Calculated properties

- BiCl3 [Pnma], no spin: r2SCAN+rVV10 density 5.04 g/cm³, cohesive energy 2.84 eV/atom; vs lab value: BiCl3 (Pna21): density = 4.75 g/cm³ (given as specific gravity), cohesive energy = 951.2 kJ/mol (298 K, enthalpy of atomisation at 298.15 K)
- lead molybdenum sulfide (PbMo₆S₈) [No. 148], (01-12) facet: DFT (r2SCAN) work function 5.3 eV
- Ni₂CoSe₄ (nickel cobalt selenide) [No. 8]: r2SCAN+rVV10 volume 17 Å³/atom
- AcAs (actinium arsenide) [No. 225], temperature: 300, bands: hse06, carriers: holes, doping: 19: strained cells' levels (r2SCAN, without spin-orbit coupling) holes' deformation potential 2.8 eV
- orthorhombic TiLa₂O₅: an optimally tuned hybrid (PBE-based) tuned share of exact exchange at short range 23.9 %, spread of the Wannier function that it's tuned on 1.53 Å²
- lithium aluminum selenide (LiAlSe₂) [No. 122]: r2SCAN+rVV10, Reuss's bound at 300 K Reuss bulk modulus at 300 K by r2SCAN with dispersion forces 40.2 GPa
- CsHg₂I₅ (cesium mercury iodide) [No. 11]: DFT (r2SCAN) electronic permittivity by r2SCAN 4.66
- InAlS₃ (indium aluminum sulfide) [No. 169]: DFT (r2SCAN) energy of formation -1.0 eV/atom
- NiZnSb [F-43m]: r2SCAN, with independent particles film's extinction coefficient k at 365 nm 2.61, film's refractive index n at 365 nm 1.76
- Nb2As3 [C2/m], spin-orbit: if heavy: DFT (r2SCAN) resistivity at 300 K of a square wire 8 nm wide in r2SCAN, with any correction for spin-orbit coupling 81.4 μΩ cm
- CaCd₂P₂ (calcium cadmium phosphide) [No. 164]: evGW0 calculated band gap 1.7 eV; vs lab value: band gap = 1.58 eV (powder, photoluminescence)
- Ba₅SbI₄ [No. 87]: G0W0@r2SCAN narrowing of the bands at the Fermi level by G0W0 from r2SCAN 1 %, occupied bandwidth by G0W0 from r2SCAN 1.04 eV, quasiparticle weight Z at the Fermi level by G0W0 from r2SCAN 0.682
- Ca₂La₂O₅ (calcium lanthanum oxide) [No. 64]: r2SCAN with the gap of HSE06, with independent particles highest principal long-wave refractive index 2.02, energy of the single oscillator that stands for its dispersion 9.5 eV
- Mn3O4 [I41/amd], temperature: 300: hybrid DFT (HSE06) share of the heat-carrying phonons' scattering that is by four-phonon collisions at 300 K by the Boltzmann equation in HSE06 6.6 %, free path beyond which half of the heat is carried at 300 K by the Boltzmann equation in HSE06 60.1 nm
- BiGaO₃ (bismuth gallium oxide) [No. 54]: HSE06+D3 net moment 0.0 μB/atom
- Hg₃SeF₄ [No. 9]: hybrid DFT (HSE06) calculated least direct gap 2.81 eV
- Ca₂FeN₂ (calcium iron nitride) [No. 12]: DFT (r2SCAN) (remark: without scattering by spins) lattice thermal conductivity along a at 300 K by the Boltzmann equation in r2SCAN 9.70 W/(m K), lattice thermal conductivity along b at 300 K by the Boltzmann equation in r2SCAN 10.04 W/(m K), lattice thermal conductivity along c at 300 K by the Boltzmann equation in r2SCAN 7.76 W/(m K), mean lattice thermal conductivity with one isotope of each element at 300 K by the Boltzmann equation in r2SCAN 9.95 W/(m K), lattice thermal conductivity in its best direction at 300 K by the Boltzmann equation in r2SCAN 12.01 W/(m K)
- TaCo₂Al₅ intermetallic [No. 139], (114) facet, without spin polarization: DFT (r2SCAN) work function 4.7 eV
- TbGa intermetallic [No. 63]: DFT (r2SCAN) ratio of the second-greatest to the greatest of the three principal plasma energies 0.82, share of sunlight that a flat surface absorbs 52 %, transmittance of daylight through a film 10 nm thick 34.5 %, plasmonic quality −ε1/ε2 at 555 nm 0.00, reflectance at 555 nm 44 %, contrast of the reflectance between polarisations at 555 nm 22 points
- Nb₂S₉ (niobium sulfide) [No. 2]: r2SCAN+rVV10 shear modulus 12 GPa, Young's modulus 29 GPa
- RuSi₂ (ruthenium silicide) [No. 64]: G0W0@r2SCAN (with r2SCAN's spin-orbit coupling added) calculated least direct gap by G0W0 with spin-orbit coupling 1.02 eV, calculated excess of the least direct gap over the band gap by G0W0 with spin-orbit coupling 0.00 eV
- Zr₃SiO₈(001) slab [No. 121]: DFT (r2SCAN) surface energy 1.4 J/m2
- Ti₆ON [No. 163]: DFT (r2SCAN) bulk modulus 165 GPa
- zinc-blende aluminum arsenide [No. 216]: r2SCAN+rVV10 lattice thermal conductivity in its best direction at 300 K by the Boltzmann equation in r2SCAN 100.20 W/(m K)